{"compound": "Na3In2CoO6", "space_group": "C2/m", "method": "r2SCAN", "unit-cell edge length a [Å]": 5.427, "b [Å]": 9.398, "cell length c [Å]": 5.655, "mass per unit volume [g cm⁻³]": 5.511, "average nearest-neighbor distance [Å]": 2.104, "conventional unit cell angle β [°]": 108.6}
{"compound": "WMo2Si6", "system": "(001) thin film, t_film ≈ 10 Å, surface ∥ parent {100}_tet, Nb replacing the outermost Mo", "method": "PBEsol", "average nearest-neighbor distance [Å]": 2.586, "separation of the outermost nuclei along the surface normal [Å]": 8.044, "distance from a substituted site to the nearest host atom in the film [Å]": 2.618}
{"compound": "cristobalite-type BAsO4", "space_group": "I-4", "system": "neutral B-on-As antisite, 30-atom cell", "method": "r2SCAN", "M_tot per cell [μ_B]": 2, "largest local spin magnetic moment μ_spin [μ_B]": 0.410}
{"compound": "Ir4PdPtNi2Si8", "space_group": "Cm", "method": "PBE", "volume [Å³/atom]": 14.2}
{"compound": "Li7ZnSi4", "space_group": "R3m", "system": "close pair", "method": "PBEsol", "N(E) within ~0.4 eV of E_F [states/eV per atom]": 0.196}
{"compound": "CNH6F", "space_group": "R3m", "system": "freestanding sheet, 3L", "method": "PBE+D3(BJ)", "cleavage energy [J/m^2]": 0.58}
{"compound": "HfC", "system": "(110) thin film, roughly 14 Å in thickness, outermost Hf sites occupied by Zr", "method": "PBE", "E_vac − E_F [eV]": 3.39}
{"compound": "CdHgTe2", "space_group": "P3m1", "method": "r2SCAN", "enthalpy of formation [eV/atom]": -0.38}
{"compound": "InGaPSb", "space_group": "P3m1", "system": "(11-20) surface plane, 6.3 Å thick film", "method": "PBEsol", "electron affinity (EA) [eV]": 4.69}
{"compound": "AuCuO", "space_group": "Cmme", "method": "PBEsol", "unit-cell edge length a [Å]": 6.093, "cell length c [Å]": 4.236}
{"compound": "MoSeS", "space_group": "P-3m1", "system": "freestanding sheet, 4L", "method": "PBE+D3(BJ)", "electron affinity (EA) [eV]": 4.63}
{"compound": "HgP4", "space_group": "P21/c", "system": "neutral Hg vacancy, 40-atom cell, P-rich", "method": "r2SCAN", "defect formation energy [eV]": 1.59}
{"compound": "TiSiGe", "space_group": "P2/c", "system": "(001) surface plane, 12.0 Å thick film", "method": "PBE", "E_vac − E_F [eV]": 4.60}
{"compound": "TaMoS2Se2", "space_group": "P-6m2", "system": "P substituting for S, 1 in 8", "method": "PBE", "N(E) within ~0.4 eV of E_F [states/eV per atom]": 0.439}
{"compound": "Sn3SiS8", "space_group": "C2/m", "system": "sheet, 2 layers", "method": "LDA", "IP [eV]": 6.72}
{"compound": "Ba8Bi2AsP", "space_group": "Amm2", "method": "PBEsol", "remark": "doubtful: it includes the strain energy of another functional's geometry", "enthalpy of mixing ΔH_mix from the Cmcm end members Ba4BiAs and Ba4BiP [meV atom⁻¹]": 0.017}
{"compound": "Pt2SSe3", "space_group": "P2/m", "system": "freestanding sheet, 2L", "method": "LDA", "electron affinity (EA) [eV]": 4.98}
{"compound": "Ca2CuO2Br2", "space_group": "I4/mmm", "method": "RPBE", "N(E) within ~0.2 eV of E_F [states/eV per atom]": 0.127}
{"compound": "Au4Al", "space_group": "R-3m", "system": "(10-11) surface plane, 5.1 Å thick film", "method": "PBEsol", "surface formation energy [J/m^2]": 1.00}
{"compound": "post-perovskite MgGeO3", "system": "neutral O-site vacancy (V(O)) (2-fold site), 30-atom supercell", "method": "PBEsol", "calculated largest E_g near the Fermi energy [eV]": 1.794, "calculated E_gap (HOMO-LUMO) [eV]": 1.794, "experiment": "undoped MgGeO3 (Pbca): optical gap 5.68 eV (polycrystal, 295 K, diffuse reflectance)"}
{"compound": "Hf2Si2SeS", "space_group": "P4mm", "method": "r2SCAN", "volume [Å³/atom]": 17.7}
{"compound": "β-TiCl3", "system": "neutral Ti-site vacancy (V(Ti)), 24-site supercell, μ_Ti at the Ti-rich limit", "method": "r²SCAN+rVV10", "remark": "doubtful: it includes the strain energy of another functional's geometry", "defect formation energy [eV]": 3.00}
{"compound": "Si2GeC", "space_group": "Cm", "system": "(010) surface plane, 6.9 Å thick film", "method": "optB88-vdW", "remark": "doubtful: it includes the strain energy of another functional's geometry", "surface formation energy [J/m^2]": 0.82}
{"compound": "R8 Si", "system": "(10-11) surface plane, 15.0-Å-thick slab passivated with hydrogen", "method": "PBEsol", "slab thickness between the outermost non-H nuclei [Å]": 14.00, "shortest distance between non-H atoms [Å]": 2.323}